Within r2SCAN, against HSE06's band edges, Mg on Ga's site in Zn3Ga4Ge3N10 in P1 is found to have a distance of the deepest charge transition level from the closer band edge of 0.36 eV and a dopant acceptor level above the VBM of 0.36 eV.
Hf3SnO8 in Cmmm was studied in HSE06, where its calculated lowest direct bandgap equals 4.62 eV and its calculated band gap with SOC equals 4.63 eV.
Within r2SCAN+rVV10, InTe in C2/m, no. 12 is found to have a modulus of elasticity in shear of 12 GPa and a modulus of elasticity of 30 GPa.
Within r²SCAN, the (0001) surface of TaNi4Be in R3m (no spin) is found to have a surface energy of 2.64 J/m2.
SnGe3(SeO3)8 in P21/c was studied in HSE06, where its calculated electronic band gap equals 5.10 eV.
Li$_2$YCuP$_2$ in P3m1, no. 156 was studied in r²SCAN, where its bulk modulus equals 85 GPa.
Within r2SCAN+rVV10, the Ba$_2$Gd$_2$O$_5$ (101) surface in P4mm, no. 99 is found to have a surface energy of 0.80 J/m2.
Within r2SCAN+rVV10, Nb$_6$Hg$_2$Zn in I4/mmm, no. 139 is found to have a V/N of 18.0 Å^3/atom.
Zr6IrGa2 in P-62m was studied in r²SCAN, where its bulk modulus equals 116 GPa.
the Ni$_6$Ir$_{15}$Cu$_2$Au$_4$ (001) surface in C2/m, no. 12 (slab: large) was studied in r²SCAN, where its r²SCAN adsorption energy of H equals 0.17 eV, its r²SCAN adsorption energy of O equals 2.20 eV and its E$_{ads}$(H) − E$_{ads}$(O) (r2SCAN) equals -2.02 eV.
Bi8Se in P21/m was studied in r2SCAN+rVV10, where its calculated electronic band gap equals 0.00 eV.
Within r²SCAN, WAl$_4$ in Cm, no. 8 is found to have a V/N of 15.8 Å^3/atom.
Within HSEsol, ordered Cs1.875Li0.125PdI2Cl4 in #8 is found to have a calculated electronic band gap of 1.97 eV.
WNi$_8$Sb in R-3m, no. 166 was studied in r²SCAN, where its maximum magnetic moment on an individual atom equals 1.02 μ_B, its J$_s$ equals 0.00 T, its magnitude of the spin polarisation of the Fermi-level density of states equals 0.00 % and its ferromagnetic stabilization energy relative to the lowest competing magnetic order equals -14 meV per magnetic atom.
La$_3$AsTe$_3$ in P2$_1$3, no. 198 was studied in GGA-PBEsol, where its bulk modulus equals 62 GPa.
Within vdW-DF-cx, SiSe in Cmcm is found to have a V/N of 24.2 Å^3/atom.
Within r²SCAN, RhBO$_3$ in P2$_1$/m, no. 11 is found to have a V/N of 9.7 Å^3/atom.
Within the study of doping limits (r2SCAN, against HSE06's band edges), Mg$_2$PtO$_4$ in P1, no. 1 is found to have an E$_F$ − E$_V$ at the p-type doping limit of 0.74 eV.
When LiBaF3 (Pm-3m) is measured, the bulk modulus is 75.9 GPa (powder, equation of state from high-pressure diffraction). inverse perovskite LiBaF$_3$ was studied in r²SCAN, where its bulk modulus equals 80 GPa.
Within r²SCAN, Ca$_3$Sn$_2$As$_2$Se$_2$ in P-3m1, no. 164 is found to have a magnetic moment of 0.00 μ_B/atom.
The $\mathrm{F_{O}}$ defect in ordered Ga$_{0.5}$Al$_{0.5}$BO$_3$ in R-3, no. 148 was studied in r2SCAN, against HSE06's band edges, where its donor ionization energy equals 1.19 eV, its acceptor level above the VBM equals 5.87 eV and its depth of the deepest fluorine defect level equals 1.19 eV.
CuMg$_{30}$GaV$_{16}$O$_{72}$ in P3, no. 143 was studied in HSE06, where its calculated electronic band gap equals 2.06 eV.
Within r²SCAN, Ti$_2$Co$_9$Al in P4/mmm, no. 123 is found to have a V/N of 11.5 Å^3/atom.
Within r2SCAN+D4, Y$_2$Cu$_2$O$_3$HSeS in R-3m, no. 166 is found to have a ΔE$_f$ of -2.06 eV per atom.
Within r2SCAN+rVV10, BaBeTe$_2$ in I4/mcm, no. 140 is found to have a density ρ of 5.71 g/cc, a formation energy with respect to competing phases of 157 meV atom⁻¹ and a cohesive energy E$_c$ of 3.91 eV per atom.
Within GGA-PBEsol, ordered Sn$_{0.5}$Si$_{0.5}$O$_2$ in Cmcm, no. 63 is found to have a ΔE$_f$ of -2.18 eV per atom.
CdCO3 in Cmcm was studied in r²SCAN, where its modulus of elasticity in shear equals 24 GPa and its modulus of elasticity equals 66.5 GPa.
Within HSE06, RbKTa2Te2O12 in C2221 is found to have a ΔE$_f$ of -1.99 eV per atom.
BaSrSiS$_4$ in Pnma, no. 62 was studied in HSE06, where its calculated lowest direct bandgap equals 3.94 eV and its calculated band gap with SOC equals 3.94 eV.
Within r²SCAN, LaGe$_3$ in R-3m, no. 166 is found to have a bulk modulus of 70 GPa.
the MnRh$_2$ZnSb (001) surface in P4/nmm, no. 129 was studied in RPBE, where its DFT-RPBE adsorption energy E$_{ad}$ of molecularly adsorbed O$_2$ equals -1.24 eV.
the Li$_{24}$NiZn$_7$P$_4$ (10-10) surface in P3m1, no. 156 (no spin) was studied in GGA-PBEsol, where its surface energy equals 0.81 J/m2.